Calculated properties

Calculations on SrCuAgSiSSe<sub>3</sub> (space group P1, No. 1) with M11-L yield a m<sub>h</sub>* (harmonic average over directions) of 0.753 m_e.

Calculations on In<sub>6</sub>GaAlSb<sub>8</sub> (space group R3m, No. 160) with DFT (LDA) (remark: doubtful: it includes the strain energy of another functional's geometry) yield an enthalpy of formation of -0.10 eV atom⁻¹.

Calculations on MgAg<sub>3</sub> (space group P6<sub>3</sub>/mmc, No. 194) (on the lattice of PdAg3) with hybrid DFT (HSE06) yield an electronic density of states near the Fermi level (within about 0.2 eV) of 0.186 states/eV per atom.

Calculations on TlGaS<sub>2</sub> (space group I4/mcm, No. 140) with PET-OMAD-S (machine-learned potential) yield a bulk modulus of 29 GPa.

Calculations on YGa<sub>3</sub> (space group Pm-3m, No. 221) with hybrid DFT (HSE06) yield a V/N of 19.5 Å3/atom.

With DFT (PBEsol), we obtain for TaMoIr10 (space group C2/m) a longitudinal wave speed c<sub>L</sub> in a polycrystal of 5.598 km/s, a polycrystalline transverse sound velocity of 3.257 km/s and a Debye temperature from elastic constants of 442.8 K.

Calculations on SrSnP<sub>2</sub>O<sub>8</sub> (space group C2/m, No. 12) with hybrid DFT (HSE06) yield a theoretical band gap of 5.76 eV. Experiment gives SrSnP2O8 (phase not stated) an optical gap of 3.76 eV (UV absorption edge, UV-Vis absorption).

With MS2, we obtain for Ga<sub>2</sub>AlNP<sub>2</sub> (space group P3m1, No. 156) (+2% biaxial strain in the (0001) plane) a theoretical band gap of 0.00 eV.

With PET-OMat-S+D3(BJ) (machine-learned potential), we obtain for InAl<sub>4</sub>N<sub>5</sub> (space group R-3m, No. 166) (+0.8% biaxial strain in the (0001) plane) a directionally averaged lattice thermal conductivity κ<sub>L</sub> at 300 K of 14.88 W/mK, a phonon thermal conductivity κ<sub>ph</sub> in the plane normal to c at 300 K of 16.88 W/mK, a c-axis phonon thermal conductivity κ<sub>ph</sub> at T = 300 K of 10.90 W/mK and a directionally averaged lattice thermal conductivity at 300 K without isotope scattering of 14.90 W/mK.

With DFT (r2SCAN), we obtain for ZnSe (space group Fm-3m) (+1% biaxial strain in the (001) plane) a V/N of 19.0 Å3/atom. Experimentally, unstrained ZnSe (F-43m) has a volume of 22.55 Å³/atom (diffraction).

With HISS, we obtain for TlSiS<sub>3</sub> (space group P-31m, No. 162) (+1.5% biaxial strain in the (0001) plane, other dimensions held) a theoretical band gap of 1.06 eV.

Calculations on YNiSiN (space group P4/nmm, No. 129) (on the lattice of LaNiSiN) with DFT (PBEsol) yield an electronic density of states near the Fermi level (within about 0.2 eV) of 0.436 states/eV per atom.

With HISS, we obtain for RuAl2 (space group Fddd) a theoretical minimum vertical band gap of 1.908 eV.

With hybrid DFT (HSE06), we obtain for KRbPdO<sub>2</sub> (space group C2/m, No. 12) a V/N of 17.2 Å3/atom.

Calculations on GaAl<sub>3</sub>PAs<sub>3</sub> (space group Amm2, No. 38) (-3% biaxial strain in the (001) plane) with DFT (PBEsol) yield a min. optical phonon freq. at Γ (imag. as negative) of 59.97 cm⁻¹, a directionally averaged lattice thermal conductivity κ<sub>L</sub> at 300 K of 35.43 W/mK and a directionally averaged lattice thermal conductivity at 300 K without isotope scattering of 35.83 W/mK.

Calculations on MgC<sub>2</sub> (space group P4<sub>2</sub>/mnm, No. 136) (+1.6% biaxial strain in the (110) plane) with sX-LDA yield a theoretical band gap of 3.48 eV.

With PET-OMat-S (machine-learned potential), we obtain for SiC (space group Amm2) (remark: without LO-TO splitting) an ω<sub>max</sub>(Γ) of 772 cm⁻¹. In experiments on SiC (3-layer polytype, F-43m), the highest zone-centre phonon is 795 cm⁻¹ (Raman).

With DFT (PBEsol), we obtain for L12 NiAu<sub>3</sub> an electronic density of states near the Fermi level (within about 0.2 eV) of 0.698 states/eV per atom, a Drude ħω_p (rms average over x, y and z) of 5.940 eV, a ρ × λ (directional average) of 9.219 10⁻¹⁶ Ω m² and an energy per atom referenced to the P4/mmm structure of 46.92 meV atom⁻¹.

With hybrid DFT (HSE06), we obtain for Be<sub>5</sub>Se<sub>2</sub>Te<sub>3</sub> (space group I-4m2, No. 119) (at 6 GPa) a theoretical minimum vertical band gap of 2.461 eV.

With hybrid DFT (HSE06), we obtain for AlB2N3 (space group P3m1) (+1% uniaxial strain along [11-20], other dimensions held) a theoretical minimum vertical band gap of 5.734 eV.

With hybrid DFT (HSE06), we obtain for HfNbV<sub>2</sub>C<sub>4</sub> (space group Pmm2, No. 25) an electronic density of states near the Fermi level (within about 0.2 eV) of 0.297 states/eV per atom.

With DFT (LDA), we obtain for LuInB<sub>2</sub>O<sub>6</sub> (space group R-3, No. 148) a m<sub>e</sub>* of 0.57 m_e.

With hybrid DFT (HSE06), we obtain for Rb<sub>2</sub>MgHgF<sub>6</sub> (space group Fm-3m, No. 225) a theoretical minimum vertical band gap of 4.933 eV.

With rVV10, we obtain for Bi<sub>2</sub>S<sub>2</sub>Se (space group R-3m, No. 166) a m<sub>e</sub>* of 0.16 m_e.

Calculations on Zn2SnSiAs3P (space group P1) with DFT (r2SCAN) yield a length of lattice vector a of 5.669 Å, a b lattice parameter of 5.683 Å, a c of 6.889 Å, a theoretical density of 4.892 g/cc and an average nearest-neighbor distance of 2.369 Å.

With LAK, we obtain for BaSrMg (space group Imma) a V/N of 48.7 Å3/atom.

Calculations on KClF6 (space group R-3) with DFT (PBEsol) (remark: doubtful) yield a m<sub>e</sub>* of 3.00 m_e.

With DFT (r2SCAN), we obtain for Rh<sub>2</sub>Ni<sub>2</sub>Mg<sub>3</sub>In (space group Fmmm, No. 69) (-3% biaxial strain in the (100) plane) an electronic density of states near the Fermi level (within about 0.2 eV) of 0.284 states/eV per atom, an energy relative to the unstrained structure of 15.55 meV atom⁻¹ and an average in-plane stress (tensile positive) of -5.471 GPa.

Calculations on ZrHfO<sub>4</sub> (space group I4<sub>1</sub>/a, No. 88) with vdW-DF2 yield an enthalpy of formation of -3.84 eV atom⁻¹.

With DFT (PBEsol), we obtain for GaAl<sub>2</sub>N<sub>3</sub> (space group Immm, No. 71) (-0.75% biaxial strain in the (010) plane) an energy relative to the unstrained structure of 1.509 meV atom⁻¹ and an average in-plane stress (tensile positive) of -3.442 GPa.

Calculations on Rb<sub>2</sub>HfBr<sub>4</sub>I<sub>2</sub> (space group C2/m, No. 12) (+2.4% uniaxial strain along [010]) with HISS yield a theoretical minimum vertical band gap of 4.282 eV.

Calculations on Ti3Bi2 (space group R-3m) with OFR2 yield an electronic density of states near the Fermi level (within about 0.2 eV) of 0.708 states/eV per atom.